Calculations on a substitutional N impurity at the O site (site 1 of 6) in LuLa3O6 (Pm) (1/18 substitution) with SevenNet-l3i5 (machine-learned potential) yield a substitution energy of 5.33 eV.
With r²SCAN+SOC, we obtain for the (001) surface of AgPtO2 (P2/m) (14.0 Å thick film) (remark: doubtful: it includes the strain energy of another functional's geometry) a surface formation energy of 0.68 J/m2.
Calculations on Ga substituting for Sn in CaSnO3 (R-3) (25% Ga) with hybrid DFT (HSE06) yield a calculated largest eigenvalue gap in the neighborhood of the Fermi level of 4.432 eV, a calculated energy gap between occupied and unoccupied states of 0.059 eV, a total spin magnetic moment of the cell of 1 Bohr magnetons and a largest on-site spin moment of 0.198 Bohr magnetons. Experimentally, undoped CaSnO3 (R-3) has a band gap of 4.4 eV (powder, optical absorption).
With vdW-DF3-opt2, we obtain for the (110) surface of SnTe2 (Pa-3) (7.9 Å thick film) (remark: doubtful: the cells may differ in a second way, such as a distortion that only some of them made, so their differences needn't come from the stated change) a CBM depth below vacuum of 4.56 eV.
With SevenNet-0 (machine-learned potential), we obtain for Al4Sb3P (Imma) an E_form of -0.20 eV/atom.
Calculations on the (100) surface of Nb2ScSi2 (P4/mbm) (10.3 Å thick film) with DFT (r2SCAN) yield a calculated band-gap energy of 0.00 eV.
With optB88-vdW, we obtain for a substitutional Hf impurity at the Zr site in Al3FeZr3Si2 (P-62m) (16.7% Hf substitution) a DOS within ~0.4 eV of EF of 0.622 states/eV per atom.
With DFT (PBEsol), we obtain for the (100) surface of RhSrBaO3 (C2/m) (6.5 Å thick film) a vacuum work function of 2.25 eV.
Calculations on the (010) surface of RbBeCl3 (Cmc21) (13.7 Å film) with DFT (LDA) yield an ionization potential of 6.73 eV.
Calculations on a substitutional In impurity at the Mo site in MoP2 (Cmc2_1) (12.5% In substitution) with DFT (r2SCAN) yield a DOS within ~0.4 eV of EF of 0.245 states/eV per atom.
With HSE06+D3(BJ), we obtain for a substitutional Si impurity at the S site in 2H-MoS2 (P6_3/mmc) (1/16 substitution) a calculated largest eigenvalue gap in the neighborhood of the Fermi level of 0.393 eV and a calculated energy gap between occupied and unoccupied states of 0.393 eV.
With hybrid DFT (HSE06), we obtain for the (010) surface of IrV2Te6 (C2/m) (4.0 Å thick film) (remark: doubtful) a vacuum work function of 5.12 eV.